Computed values

Compound & Symmetry & System & Theory & Remark & Result & experiment \\
\hline
perovskite TlMnF$_3$ & - & cell parameters taken from KMnF$_3$ & GGA-PBE & - & net magnetic moment 1.00 μB per atom & - \\
hexagonal HfV & P-6m2 & under 20 GPa & AM05 & - & density of states within about 0.2 eV of the Fermi level 1.701 states/eV per atom; mean Fermi velocity 2.346 10⁵ m/s; largest spin moment on one atom 0.000 μB & - \\
orthorhombic PbTa$_2$O$_6$ & Pnma & uniaxial strain ε = +1.6% along [001] & PET-OMAD-S (machine-learned potential) & - & volume 13.4 Å³ per atom & - \\
orthorhombic WMo & Amm2 & uniaxial strain ε = -1.5% along [010] & EAM (force field) & - & energy relative to the unstrained cell 4.329 meV/atom; uniaxial stress, positive in tension -5.822 GPa & - \\
cubic LiMg$_2$Pt & Fm-3m & biaxial ε$_∥$ = +1%, (001) plane & PET-OMAD-S (machine-learned potential) & - & volume 16.2 Å³ per atom & - \\
rhombohedral NaInSe$_2$ & R-3m & uniaxial strain ε = +2.4% along [1-100] & revPBE+D3(BJ) & - & lowest optical phonon at the zone centre (negative if imaginary) 100.4 cm⁻¹ & - \\
rhombohedral Tl$_3$AsO$_3$ & R3m & - & GGA-PBEsol & doubtful & hole mass (harmonic mean over directions) 1.043 m_e & - \\
cubic CoAl$_3$ & Pm-3m & uniaxial strain ε = +1.2% along [111] & GGA-PBEsol & - & volume 13.4 Å³ per atom & - \\
orthorhombic Sc$_3$AlN$_4$ & Cmmm & - & PET-MAD-S 1.6 (machine-learned potential) & - & volume 10.6 Å³ per atom & - \\
Ga3ScO6 & R3 & - & GGA-PBE & - & calculated band gap 3.03 eV & - \\
orthorhombic NdNiGe & Pnma & - & GGA-PBE & - & formation energy -0.70 eV per atom & - \\
cubic RuAl & Pm-3m & cell parameters taken from NiAl & GGA-PBEsol & - & Drude plasma energy (mean over directions) 8.667 eV; resistivity times mean free path, ρλ (mean over directions) 5.161 10⁻¹⁶ Ω m²; Poisson's ratio (Hill average) 0.299; longitudinal speed of sound in a polycrystal 7.997 km/s; transverse speed of sound in a polycrystal 4.280 km/s; elastic Debye temperature 626.6 K & unstrained RuAl (Pm-3m): Poisson's ratio 0.28 (polycrystal, experimental column of Table 8) \\
rocksalt ScN & Fm-3m & - & revPBE & without LO-TO splitting & highest zone-center phonon frequency 276 cm⁻¹ & ScN (Fm-3m): highest zone-centre phonon 340.7 cm⁻¹ (film, spectroscopic ellipsometry) \\
cubic MoC & - & - & DFT-LDA & - & density of states within about 0.2 eV of the Fermi level 0.617 states/eV per atom; mean Fermi velocity 6.042 10⁵ m/s & - \\
monoclinic NaLi$_3$C$_2$O$_6$ & C2/m & - & GGA-PBE & - & volume 11.5 Å³ per atom & - \\
rhombohedral PdAu & R-3m & (0001) biaxial strain, ε$_∥$ = +2.25%, ε$_⊥$ = 0 & revPBE & - & density of states within about 0.2 eV of the Fermi level 0.648 states/eV per atom; mean Fermi velocity 4.868 10⁵ m/s; energy relative to the unstrained cell 15.46 meV/atom; mean in-plane stress, positive in tension 6.034 GPa & - \\
orthorhombic Ba$_4$V$_3$O$_{10}$ & Fmm2 & - & PBE+U & - & largest spin moment on one atom 1.010 μB & - \\
Co2Al5 & P63/mmc & +2.4% biaxial strain in the (0001) plane, other dimensions held & GGA-PBEsol & doubtful & energy relative to the unstrained cell 15.09 meV/atom & - \\
CuAu-type CuInSe$_2$ & - & biaxial ε$_∥$ = +1%, (001) plane & WC & - & volume 24.3 Å³ per atom & unstrained CuInSe2 (I-42d): volume 24.24 Å³/atom (diffraction) \\
CuBe4P3 & P-6m2 & at 1 GPa & PET-OMat-S (machine-learned potential) & - & volume 12.7 Å³ per atom & - \\
Mo2SSe3 & P-3m1 & - & HSE06@PBE & - & calculated band gap 0.88 eV & - \\
rock-salt TiN & Fm-3m & +1.5% uniaxial strain along [110] & PET-OMAD-S (machine-learned potential) & without LO-TO splitting & highest zone-center phonon frequency 540 cm⁻¹ & - \\
tetragonal Mn$_2$SeTe & P-4m2 & cell parameters taken from Zn$_2$SeTe & GGA-PBEsol & - & density of states within about 0.2 eV of the Fermi level 0.729 states/eV per atom; mean Fermi velocity 2.945 10⁵ m/s; spin polarisation near the Fermi level -28.33 %; largest spin moment on one atom 4.039 μB & - \\
cubic KFe$_2$S$_6$ & Fd-3m & - & GGA-PBE & not the ground state & formation energy -0.19 eV per atom & - \\
InGaAlN3 & P3m1 & at 1.5 GPa & GGA-PBE & - & volume 12.6 Å³ per atom & - \\
cubic NaW$_2$O$_4$ & Fd-3m & under 3 GPa & GGA-PBEsol & - & volume 11.6 Å³ per atom & - \\
Ti4FeS8 & C2/m & - & GFN1-xTB (tight binding) & doubtful: it relaxed to a cell whose proportions differ from the given one's by over 8% & volume 16.3 Å³ per atom & volume 17.82 Å³/atom (diffraction) \\
tetragonal Al$_3$PAs$_2$ & I-4m2 & - & PET-OMat-S (machine-learned potential) & - & volume 22.6 Å³ per atom & - \\
tetragonal MnFe$_6$Pt$_2$Pd & P4mm & uniaxial strain ε = +0.5% along [001] & SevenNet-l3i5 (machine-learned potential) & doubtful: it relaxed to a cell whose proportions differ from the given one's by over 8% & volume 12.7 Å³ per atom & - \\
trigonal FePtSe$_2$ & P-3m1 & - & GGA-PBE & - & density 9.418 g/cm³; mean distance to the nearest neighbour 2.623 Å; lattice constant a 3.912 Å; lattice constant c 5.439 Å; mean distance from the Fe site to its 8 nearest neighbours 2.637 Å & - \\
BaSrTi2O6 & Amm2 & - & HSE & - & calculated band gap 3.24 eV & BaSrTi2O6 (alloy, Pm-3m): band gap 3.46 eV (film, optical absorption edge) \\
AgNO3 & R3m & - & DFT-LDA & - & calculated smallest direct gap 1.854 eV & - \\